{"compound": "CoNi4Si10", "space_group": "I4/m", "method": "GFN1-xTB (tight binding)", "remark": "doubtful: it relaxed to a cell whose proportions differ from the given one's by over 8%", "lowest zone-center optical phonon frequency (negative if imaginary) [cm-1]": -68.60}
{"compound": "Sn2GeSi7", "space_group": "R3m", "method": "GFN1-xTB (tight binding)", "c44 [GPa]": 25.05, "Poisson's ratio νH in the Hill approximation": 0.321, "empirically predicted hardness HV [GPa]": 4.355, "vL (polycrystal) [km/s]": 5.591, "transverse wave speed cT in a polycrystalline solid [km/s]": 2.871, "θD from elastic constants [K]": 331.7}
{"compound": "Sr-In-Al-Pb compound Sr2In2AlPb", "space_group": "P3m1", "method": "optB88-vdW", "computed energy band gap [eV]": 0.0}
{"compound": "BiSbSe3", "system": "two-dimensional (2D) nanosheet, +0.75% biaxial strain in its plane", "method": "r²SCAN+D4", "remark": "doubtful", "valence band maximum below the vacuum level [eV]": 6.0}
{"compound": "Sr2PbSnO6", "space_group": "P4/mmm", "method": "MACE-MPA-0 (machine-learned potential)", "lowest zone-center optical phonon frequency (negative if imaginary) [cm-1]": -79.37}
{"compound": "hafnium titanium silicide HfTiSi2", "space_group": "P21/m", "system": "+1% biaxial strain in the (100) plane", "method": "DFT-PBE", "mean atomic volume [Å³ per atom]": 16}
{"compound": "GeSi5", "space_group": "Imm2", "method": "revPBE", "mean atomic volume [Å³ per atom]": 21}
{"compound": "strontium aluminum zirconium oxide SrAl2ZrO6", "space_group": "R32", "method": "HSE06@PBE", "computed min. direct gap [eV]": 5.500}
{"compound": "SbSe2F", "space_group": "P42/mmc", "method": "DFT-PBEsol", "ρ [g/cm^3]": 3.865, "average nearest-neighbor distance [Å]": 2.510, "a-axis length [Å]": 4.942, "unit-cell edge length c [Å]": 10.51, "average Se-site bond length (2 nearest neighbors) [Å]": 2.549}
{"compound": "Sr2HfSnO6", "space_group": "P4/mmm", "system": "started as P4mm", "method": "DFT-PBE", "remark": "doubtful: it includes the strain energy of another functional's geometry", "energy relative to the P4/mmm phase [meV per atom]": -0.10}
{"compound": "RbFeF4", "space_group": "P4/mmm", "system": "+1% biaxial strain in the (001) plane", "experimental value": "unstrained RbFeF4 (Pbcm): volume 15.10 Å³/atom (diffraction)", "method": "PET-OMat-S (machine-learned potential)", "mean atomic volume [Å³ per atom]": 17}
{"compound": "RuCo3Si4", "space_group": "R3", "system": "+5.4% shear strain between [1-100] and [0001]", "method": "DFT-PBE", "total magnetic moment per atom [μ_B/atom]": 0.1}